DFT results

Zn₄S₃Te in R3m (P = 6 GPa) was studied in DFT-PBEsol, where its cell volume per atom equals 19.8 Å³/atom.

Within MACE-MPA-0 (machine-learned potential), CdZn₂STe₂ in C222 is found to have a cell volume per atom of 25.3 Å³/atom.

Within r2SCAN+SOC, Ca2VO4 in Pbam (spins alternating (010) planes) is found to have a largest on-site spin moment of 1.012 μ_B, a magnitude of the largest atomic orbital magnetic moment of 0.020 μ_B and a relative energy vs. FM start of 0.12 meV per V atom.

AgCuS₆ in C2/m was studied in BEEF-vdW (remark: doubtful: it includes the strain energy of another functional's geometry), where its ΔH_f equals -0.02 eV/atom.

Within r2SCAN+D3(BJ), C₁₀H₁₀Br₄ in P2₁/c (P = 4 GPa) is found to have a cell volume per atom of 10.5 Å³/atom. In experiments on C10H10Br4 (P21/c) at ambient pressure, the volume is 12.87 Å³/atom (298 K, diffraction).

Within DFT-r2SCAN, ZrCo₂Sb₂ in P3̄m1 (P = 1.5 GPa) is found to have a volume change of -1.187 %.

Within DFT-HSE06, hexagonal diplatinum silicide (+6.75% [11̄00]/[0001] shear strain) is found to have a mean density of states in a window of roughly ±0.2 eV centred on E_F of 0.164 states/eV per atom.

Within DFT-PBEsol, MgCdZn2O4 in Pm (remark: doubtful) is found to have a n_∞ (orientational average) of 2.268.

Within r2SCAN+rVV10, PdS₆Br₂ in P1̄ (uniaxially strained by -0.5% along [001]) (remark: doubtful) is found to have a CBM effective mass of 1.23 m₀.

silver bismuth sulfide in R3̄m was studied in PBEsol+D3(BJ) (remark: doubtful: it includes the strain energy of another functional's geometry), where its ΔH_f equals -0.37 eV/atom. As measured, AgBiS2 (phase not stated) has a formation enthalpy of -118.6 kJ/mol (298 K, EMF).

Within DFT-r2SCAN, Hf₈Ni in I4/mmm is found to have a ΔH_f of 0.11 eV/atom.

Within GAM, ScAl₃S₄F₄ in P3m1 (same cell size and shape as Al₃GaS₄F₄) is found to have a calculated bandgap of 3.53 eV.

Within DFT-PBEsol, Sr3Al3Si2VO14 in P321 is found to have a low-frequency dielectric constant of 35.2.

Within DFT-r2SCAN, Cu₃AgZn₂Si₂Te₈ in C2 (under biaxial strain of +1% in the (010) plane, other dimensions fixed) is found to have an energy at which optical absorption first reaches 10 per micrometre of 1.445 eV, a reflectance R at λ = 589 nm of 29.81 %, a real part of the complex refractive index at 589 nm of 3.232, an extinction coefficient at 589 nm of 0.714, a real part of the complex refractive index at 193 nm of 1.691 and an extinction coefficient at 193 nm of 2.159.

beryllium selenide in P3̄m1 was studied in r2SCAN+rVV10, where its cell volume per atom equals 18.5 Å³/atom.

Within PET-OMat-S (machine-learned potential), ZrTiFe₂Ir₂Al₂ in P4̄m2 is found to have a ΔH_f of -0.73 eV/atom.

Ba₂TlNbO₆ in R3̄ was studied in DFT-r2SCAN, where its calculated bandgap equals 2.66 eV.

Within DFT-r2SCAN, ZrRu3N4 in Cmmm (at 6 GPa) is found to have a lattice parameter a of 5.675 Å, a b-axis lattice constant of 8.695 Å, a unit cell dimension c of 3.273 Å, a mass per unit volume of 9.261 g cm⁻³, a mean nearest-neighbour (NN) spacing of 2.125 Å and a minimum distance from Ru to its nearest neighbors of 2.072 Å.

Within DFT-PBEsol, Ti8FeCo3In4 in P1 (at 4 GPa) is found to have a mean density of states in a window of roughly ±0.4 eV centred on E_F of 0.891 states/eV per atom.

Cs₂La₂SSe₃ in P3m1 was studied in optPBE-vdW, where its C13 equals 20.44 GPa, its C33 equals 57.17 GPa, its C44 equals 18.21 GPa, its isotropic Poisson ratio (VRH) equals 0.270, its polycrystalline longitudinal elastic wave velocity v_l equals 3.498 km s⁻¹ and its transverse elastic wave velocity in the polycrystal equals 1.963 km s⁻¹.

Ag₇AuGa₂Sb in Cm was studied in DFT-PBEsol, where its mean density of states in a window of roughly ±0.4 eV centred on E_F equals 0.309 states/eV per atom.

Within DFT-r2SCAN, RuPd₃Ge₄ in Pm is found to have a cell volume per atom of 15.7 Å³/atom.

Within DFT-PBEsol, TaTiSi in P4/nmm (remark: doubtful: the cell is unstable against strain in DFT) is found to have a C11 of 181.8 GPa, a C12 of 220.5 GPa, a C13 of 83.98 GPa, a C33 of 360.0 GPa and a C44 of 69.09 GPa.

Within HISS+SOC, a sheet of Hf4ZrSe10 (+0.75% biaxial strain in its plane) is found to have a conduction band minimum below the vacuum level of 4.81 eV.